Task: estimate the HSE06 result for rock salt-derived Mg<sub>2</sub>N<sub>3</sub>Nb (C2/m).
Answer: calculated direct band gap 2.17 eV

Q: What does r2SCAN+rVV10 give for BaPd2As2 (P4/mmm)?
A: The ΔE<sub>f</sub> is -0.85 eV atom⁻¹.

Task: estimate the r2SCAN+rVV10 result for BaCaPb (Pnma).
Answer: calculated density 5.57 g/cm³, E<sub>hull</sub> (compound itself excluded from the hull) -53 meV atom⁻¹ and crystal binding energy relative to isolated atoms 3.30 eV atom⁻¹

Task: estimate the evGW0 result for CaMg<sub>2</sub>N<sub>2</sub> (P-3m1).
Answer: calculated E<sub>g</sub> 3.97 eV
As measured, it has a band gap of 3.2 eV (trigonal P-3m1, powder, 300 K, diffuse reflectance).

Q: What does r2SCAN give for RaTiO3 (Amm2)?
A: The calculated Kane energy E<sub>P</sub> of the lowest direct interband transition is 0.78 eV.

Q: What does strained cells' stresses (r2SCAN+rVV10) give for BeCdSe<sub>2</sub> (I-42d) (temperature: 300, bands: hse06, carriers: holes, doping: 19)?
A: The longitudinal modulus C<sub>L</sub> as entered in AMSET is 105 GPa.

Q: What does r2SCAN+rVV10 give for Mg<sub>2</sub>SnZr (P4/nmm)?
A: The net magnetization is 0.00 Bohr magnetons per atom.

Q: What does r2SCAN give for CaGe<sub>2</sub>Rh<sub>2</sub> (I4/mmm)?
A: The line resistivity at 8 nm linewidth and 300 K (square cross-section, r2SCAN with any spin-orbit coupling correction) is 22.5 uOhm cm, the r2SCAN Drude scattering time τ of electrons at room temperature, including any SOC correction is 19.6 fs, the phonon-limited resistivity at 77 K from the Ziman formula (r2SCAN, including any spin-orbit correction) is 1.99 uOhm cm, the plasma frequency ω<sub>p</sub> (r²SCAN, with any spin-orbit correction) is 4.35 eV, the (1/ρ)(dρ/dT) of the phonon-limited resistivity at room temperature in r2SCAN with any SOC correction is 0.364 % per K and the resistivity anisotropy ρ<sub>max</sub>/ρ<sub>min</sub> (r2SCAN, with any spin-orbit correction) is 1.92.